Calculated properties

Within r²SCAN, Ca2TiSnO6 (No. 123) is found to have a density of 4.640 g/cm³, a mean distance to the nearest neighbour of 2.112 Å, a lattice constant a of 5.570 Å, a lattice constant c of 3.954 Å and a mean distance from the Ca site to its 12 nearest neighbours of 2.789 Å.
CsYCdN2 (No. 115) was studied in GGA-PBEsol, where its density equals 5.042 g/cm³, its mean distance to the nearest neighbour equals 2.489 Å, its lattice constant a equals 4.171 Å, its lattice constant c equals 6.858 Å and its mean distance from the Cs site to its 6 nearest neighbours equals 3.282 Å.
Within GGA-PBEsol, La2MnTiS6 (Fm-3m) is found to have a density of 4.911 g/cm³, a mean distance to the nearest neighbour of 2.464 Å, a lattice constant a of 9.185 Å and a mean distance from the Mn site to its 6 nearest neighbours of 2.258 Å.
AgCuPdSn (No. 216) was studied in GGA-PBEsol, where its density equals 10.36 g/cm³, its mean distance to the nearest neighbour equals 2.743 Å, its lattice constant a equals 6.335 Å and its mean distance from the Pd site to its 8 nearest neighbours equals 2.743 Å.
NaLiHg (No. 187) was studied in GGA-PBE, where its density equals 5.373 g/cm³, its mean distance to the nearest neighbour equals 3.021 Å, its lattice constant a equals 5.008 Å, its lattice constant c equals 3.280 Å and its mean distance from the Li site to its 3 nearest neighbours equals 2.892 Å.
Within GGA-PBEsol, NiGe (P213) is found to have a density of 8.622 g/cm³, a mean distance to the nearest neighbour of 2.436 Å, a lattice constant a of 4.660 Å and a shortest distance from Ni to another atom of 2.436 Å.
Within GGA-PBE, Hg4Sn2S4TeSe (No. 38) is found to have a density of 7.668 g/cm³, a mean distance to the nearest neighbour of 2.746 Å, a lattice constant a of 5.747 Å, a lattice constant b of 5.757 Å, a lattice constant c of 18.00 Å and a mean distance from the Hg site to its first shell of neighbours of 2.888 Å.
Within GGA-PBEsol, NaSr2O6Cl (Fm-3m) is found to have a density of 4.744 g/cm³, a mean distance to the nearest neighbour of 1.941 Å, a lattice constant a of 7.728 Å and a mean distance from the Cl site to its 6 nearest neighbours of 1.677 Å.
Within GGA-PBE, Pb3Zr2SnO9 (No. 38) is found to have a density of 8.001 g/cm³, a mean distance to the nearest neighbour of 2.124 Å, a lattice constant a of 4.175 Å, a lattice constant b of 5.884 Å, a lattice constant c of 18.02 Å and a mean distance from the Sn site to its 6 nearest neighbours of 2.097 Å.
Ba2PSbS6 (Fm-3m) was studied in DFT-LDA, where its density equals 4.608 g/cm³, its mean distance to the nearest neighbour equals 2.528 Å, its lattice constant a equals 9.631 Å and its mean distance from the P site to its 6 nearest neighbours equals 2.275 Å.
Within GGA-PBE, In8N5As3 (No. 6) is found to have a density of 6.218 g/cm³, a mean distance to the nearest neighbour of 2.279 Å, a lattice constant a of 6.241 Å, a lattice constant b of 7.682 Å, a lattice constant c of 6.759 Å and a β of the conventional cell of 90.39 °.
Mg3SeTe2 (I-4m2) was studied in GGA-PBEsol, where its density equals 3.657 g/cm³, its mean distance to the nearest neighbour equals 2.690 Å, its lattice constant a equals 4.453 Å and its mean distance from the Mg site to its 4 nearest neighbours equals 2.717 Å.
Within GGA-PBEsol, ordered MgS0.5Se0.5 (No. 8) is found to have a density of 2.732 g/cm³, a mean distance to the nearest neighbour of 2.480 Å, a lattice constant a of 15.00 Å, a lattice constant b of 4.123 Å, a lattice constant c of 7.135 Å and a β of the conventional cell of 118.4 °.
body-centered cubic Au was studied in GGA-PBE, where its density equals 18.20 g/cm³, its mean distance to the nearest neighbour equals 2.858 Å, its lattice constant a equals 3.300 Å and its mean distance from the Au site to its 8 nearest neighbours equals 2.858 Å. Experiment gives Au (fc cubic, Fm-3m) a density of 19.3 g/cm³ (293 K).
Within GGA-PBE, IrCo2Al (No. 123) is found to have a density of 11.40 g/cm³, a mean distance to the nearest neighbour of 2.502 Å, a lattice constant a of 2.771 Å and a mean distance from the Ir site to its 12 nearest neighbours of 2.647 Å.
Within GGA-PBEsol, ZrNbSiGe (No. 47) is found to have a density of 6.974 g/cm³, a mean distance to the nearest neighbour of 2.648 Å, a lattice constant a of 3.737 Å, a lattice constant b of 4.755 Å, a lattice constant c of 7.634 Å and a mean distance from the Nb site to its 12 nearest neighbours of 2.886 Å.
Mn2FeTe3 (No. 167) (under 8 GPa) was studied in GGA-PBEsol, where its density equals 9.265 g/cm³ and its change in volume equals -13.67 %.
Ge4WSnO8 (P2/m) was studied in GGA-PBEsol, where its density equals 6.299 g/cm³, its mean distance to the nearest neighbour equals 1.963 Å, its lattice constant a equals 7.039 Å, its lattice constant b equals 2.990 Å, its lattice constant c equals 9.034 Å and its β of the conventional cell equals 90.49 °.
Within GGA-PBEsol, TaNbCrC3 (No. 44) is found to have a density of 9.709 g/cm³, a mean distance to the nearest neighbour of 2.143 Å, a lattice constant a of 3.094 Å, a lattice constant b of 4.371 Å, a lattice constant c of 9.155 Å and a mean distance from the Cr site to its 6 nearest neighbours of 2.148 Å.
SrBaTi2O6 (No. 123) was studied in GGA-PBEsol, where its density equals 5.675 g/cm³, its mean distance to the nearest neighbour equals 2.118 Å, its lattice constant a equals 3.936 Å, its lattice constant c equals 7.868 Å and its mean distance from the Ti site to its 6 nearest neighbours equals 1.968 Å.
orthorhombic MgSiN2 (No. 33) was studied in GGA-PBEsol, where its density equals 3.132 g/cm³, its mean distance to the nearest neighbour equals 1.827 Å, its lattice constant a equals 5.276 Å, its lattice constant b equals 6.472 Å, its lattice constant c equals 4.994 Å and its mean distance from the Mg site to its 4 nearest neighbours equals 2.093 Å. Experiment gives MgSiN2 (Pna21) a density of 3.12 g/cm³ (X-ray density, X-ray powder diffraction) and a = 5.271, b = 6.469, c = 4.984 Å (10 K, time-of-flight neutron powder diffraction, on the paper's own axes).
Within GGA-PBEsol, Ge5C3 (Pmm2) is found to have a density of 5.893 g/cm³, a mean distance to the nearest neighbour of 2.049 Å, a lattice constant a of 3.329 Å, a lattice constant b of 6.972 Å, a lattice constant c of 4.846 Å and a mean distance from the C site to its 4 nearest neighbours of 2.021 Å.
Ni3Pb2S2 (No. 166) was studied in GGA-PBEsol, where its density equals 9.060 g/cm³, its mean distance to the nearest neighbour equals 2.337 Å, its lattice constant a equals 5.554 Å, its lattice constant c equals 13.47 Å and its mean distance from the Ni site to its 2 nearest neighbours equals 2.164 Å. Experimentally, it has a density of 8.867 g/cm³ (shandite (β), 298 K, X-ray density) and a = 5.576, c = 13.658 Å (shandite).
Within GGA-PBE, Ca3SSe2 (P-6m2) (P-6m2 order with 25% unlike pairs) is found to have a density of 3.346 g/cm³, a mean distance to the nearest neighbour of 2.926 Å, a lattice constant a of 4.102 Å and a lattice constant c of 21.13 Å.
Within GGA-PBEsol, Pb2TaTiO6 (No. 225) is found to have a density of 9.691 g/cm³, a mean distance to the nearest neighbour of 2.154 Å, a lattice constant a of 7.972 Å and a mean distance from the Pb site to its 12 nearest neighbours of 2.819 Å.
Nb3Co2Ni2Si5 (No. 25) was studied in GGA-PBE, where its density equals 6.141 g/cm³, its mean distance to the nearest neighbour equals 2.392 Å, its lattice constant a equals 3.885 Å, its lattice constant b equals 3.975 Å, its lattice constant c equals 11.46 Å and its mean distance from the Nb site to its 10 nearest neighbours equals 2.677 Å.
Co2PtPd2Ni3 (No. 25) was studied in GGA-PBEsol, where its density equals 11.96 g/cm³, its mean distance to the nearest neighbour equals 2.532 Å, its lattice constant a equals 3.597 Å, its lattice constant b equals 3.687 Å, its lattice constant c equals 7.347 Å and its mean distance from the Co site to its 12 nearest neighbours equals 2.583 Å.
Within GGA-PBEsol, Ti4IrPd3 (No. 123) is found to have a density of 9.639 g/cm³, a mean distance to the nearest neighbour of 2.690 Å, a lattice constant a of 6.537 Å, a lattice constant c of 2.834 Å and a mean distance from the Pd site to its 14 nearest neighbours of 2.896 Å.
Within GGA-PBEsol, Ru4Rh2CoCuAl8 (No. 65) is found to have a density of 7.601 g/cm³, a mean distance to the nearest neighbour of 2.530 Å, a lattice constant a of 5.947 Å, a lattice constant b of 11.68 Å, a lattice constant c of 5.964 Å and a mean distance from the Cu site to its 8 nearest neighbours of 2.601 Å.
Within GGA-PBE, Nb2GaC MAX phase (P63/mmc) is found to have a density of 7.632 g/cm³, a mean distance to the nearest neighbour of 2.348 Å, a lattice constant a of 3.143 Å, a lattice constant c of 13.61 Å and a mean distance from the Ga site to its 12 nearest neighbours of 2.993 Å. Measurements on it find a density of 7.73 g/cm³ (theoretical density from lattice parameters) and a = 3.131 Å (Cr2AlC type).
Within PBE+D3(BJ), ordered GaSe0.5S0.5 (No. 164) (ordered P-3m1 structure with 17% unlike-atom pairs) is found to have a density of 4.487 g/cm³, a mean distance to the nearest neighbour of 2.416 Å, a lattice constant a of 3.693 Å and a lattice constant c of 31.40 Å.
Within GGA-PBEsol, In2ScAlO6 (P4/mmm) is found to have a density of 5.816 g/cm³, a mean distance to the nearest neighbour of 2.029 Å, a lattice constant a of 5.391 Å, a lattice constant c of 3.906 Å and a mean distance from the In site to its 12 nearest neighbours of 2.719 Å.